[DFT-PBEsol] hcp Co, +2.4% (0001) biaxial strain: density of states within about 0.2 eV of the Fermi level = 0.859 states/eV per atom, spin polarisation near the Fermi level = -62.39 %, largest spin moment on one atom = 1.608 μB, mean in-plane stress, positive in tension = 10.96 GPa; vs lab value: unstrained Co (P63/mmc): ordered moment = 1.71 μB (powder, for Co)
[DFT-PBEsol] alpha-Zr [P63/mmc]: density of states within about 0.2 eV of the Fermi level = 1.055 states/eV per atom, Drude plasma energy (mean over directions) = 4.174 eV, Drude plasma energy (in the basal plane) = 3.998 eV, Drude plasma energy (along c) = 4.507 eV, resistivity times mean free path, ρλ (mean over directions) = 12.30 10⁻¹⁶ Ω m², resistivity times mean free path, ρλ (in the basal plane) = 14.74 10⁻¹⁶ Ω m²
[DFT-PBEsol] Ni4CoRu3 [P2/m], under +1.12% shear between [001] and [010]: density of states within about 0.2 eV of the Fermi level = 1.460 states/eV per atom, spin polarisation near the Fermi level = -22.80 %, largest spin moment on one atom = 1.698 μB, energy relative to the unstrained cell = 0.500 meV/atom, shear stress = 1.230 GPa
[DFT-PBE] MoW2 [P-3m1], (0001) plane strained biaxially by +1.5%, remaining dimensions unchanged: density of states within about 0.2 eV of the Fermi level = 0.506 states/eV per atom, mean Fermi velocity = 7.612 10⁵ m/s
[LAK] ReSSe [R3m]: density of states within about 0.2 eV of the Fermi level = 0.662 states/eV per atom, mean Fermi velocity = 3.663 10⁵ m/s
[DFT (LDA)] BiInPt6 [P4/mmm], under uniaxial strain of +1.5% in the [001] direction: density of states within about 0.2 eV of the Fermi level = 0.417 states/eV per atom
[RPBE] CoPdFeMn [P4mm]: density of states within about 0.2 eV of the Fermi level = 0.793 states/eV per atom, mean Fermi velocity = 2.788 10⁵ m/s, spin polarisation near the Fermi level = -62.04 %, largest spin moment on one atom = 3.654 μB
[DFT-PBEsol] VCr4N5 [R-3m] (remark: doubtful): density of states within about 0.2 eV of the Fermi level = 0.935 states/eV per atom, largest spin moment on one atom = 2.184 μB
[DFT-r2SCAN] In4Au [Ccce], under +4.5% shear between [001] and [010]: density of states within about 0.2 eV of the Fermi level = 0.377 states/eV per atom, energy relative to the unstrained cell = 0.931 meV/atom, shear stress = 0.415 GPa
[SCAN] AuSbPCl [P3m1]: density of states within about 0.2 eV of the Fermi level = 0.343 states/eV per atom
[LAK] NbTa2N3 [P-6]: density of states within about 0.2 eV of the Fermi level = 0.090 states/eV per atom
[DFT (LDA)] Cu6RhIr [P-6m2], under 8 GPa: density of states within about 0.2 eV of the Fermi level = 0.874 states/eV per atom
[DFT-PBEsol] GeSb2Se2Te2 [R-3m], +1.5% biaxial strain in the (0001) plane: density of states within about 0.2 eV of the Fermi level = 0.113 states/eV per atom, energy relative to the unstrained cell = 2.546 meV/atom, mean in-plane stress, positive in tension = 1.102 GPa
[r2SCAN+rVV10] ReTaS2Te2 [P-6m2]: density of states within about 0.2 eV of the Fermi level = 0.583 states/eV per atom
[DFT-PBE] TiC [Fm-3m], using the VC cell parameters: density of states within about 0.2 eV of the Fermi level = 0.137 states/eV per atom, shear modulus (Hill average) = 238.6 GPa, Young's modulus (Hill average) = 597.8 GPa, elastic constant C11 = 845.6 GPa, elastic constant C12 = 182.2 GPa, elastic constant C44 = 190.9 GPa; vs lab value: unstrained TiC (Fm-3m): shear modulus = 186 GPa (single crystal, 298 K), Young's modulus = 460 GPa (293 K), C12 = 113 GPa; unstrained TiC (NaCl structure, Fm-3m): C11 = 500 GPa; unstrained TiC (halite, Fm-3m): C44 = 178 GPa (single crystal)
[DFT-PBE] Pt [Fm-3m]: density of states within about 0.2 eV of the Fermi level = 1.901 states/eV per atom, mean Fermi velocity = 4.076 10⁵ m/s, shear modulus (Hill average) = 53.86 GPa, Young's modulus (Hill average) = 150.7 GPa, elastic constant C11 = 306.8 GPa, elastic constant C12 = 220.0 GPa; vs lab value: shear modulus = 60.9 GPa (annealed), Young's modulus = 172 GPa (293 K), C11 = 347 GPa (cubic, single crystal, 298 K), C12 = 251 GPa (cubic, single crystal, 298 K)
[DFT-PBE] fcc Pb: density of states within about 0.2 eV of the Fermi level = 0.519 states/eV per atom, mean Fermi velocity = 13.58 10⁵ m/s, Drude plasma energy (mean over directions) = 8.944 eV, resistivity times mean free path, ρλ (mean over directions) = 8.488 10⁻¹⁶ Ω m²; vs lab value: plasma energy = 7.36 eV (from a Drude fit to permittivity)
[WC] CoNiSe2 [P-3m1], +1% biaxial strain in the (0001) plane: density of states within about 0.2 eV of the Fermi level = 0.841 states/eV per atom, mean Fermi velocity = 3.324 10⁵ m/s
[DFT-PBEsol] WTiC [P3m1], +1% (10-10) biaxial strain: density of states within about 0.2 eV of the Fermi level = 0.328 states/eV per atom, mean Fermi velocity = 2.213 10⁵ m/s, energy relative to the unstrained cell = 3.467 meV/atom, mean in-plane stress, positive in tension = 4.577 GPa
[rev-vdW-DF2] MgIrAs2 [R3m]: density of states within about 0.2 eV of the Fermi level = 0.535 states/eV per atom, mean Fermi velocity = 4.788 10⁵ m/s
[DFT-PBEsol] famatinite (Cu3SbS4), +1% (001) biaxial strain: density of states within about 0.2 eV of the Fermi level = 0.263 states/eV per atom, energy relative to the unstrained cell = 0.880 meV/atom, mean in-plane stress, positive in tension = 0.774 GPa
[DFT-r2SCAN] Ti2LaCsS6 [P-6m2], under 3 GPa: density of states within about 0.2 eV of the Fermi level = 0.229 states/eV per atom
[DFT (LDA)] NiSBr, free-standing 2D crystal, uniaxial strain of +6% parallel to the shortest primitive vector: density of states within about 0.2 eV of the Fermi level = 0.659 states/eV per atom, energy relative to the unstrained cell = 22.21 meV/atom, uniaxial stress, positive in tension = 4.726 N/m
[optB88-vdW] Cu2HN [R3m]: density of states within about 0.2 eV of the Fermi level = 0.150 states/eV per atom, mean Fermi velocity = 2.056 10⁵ m/s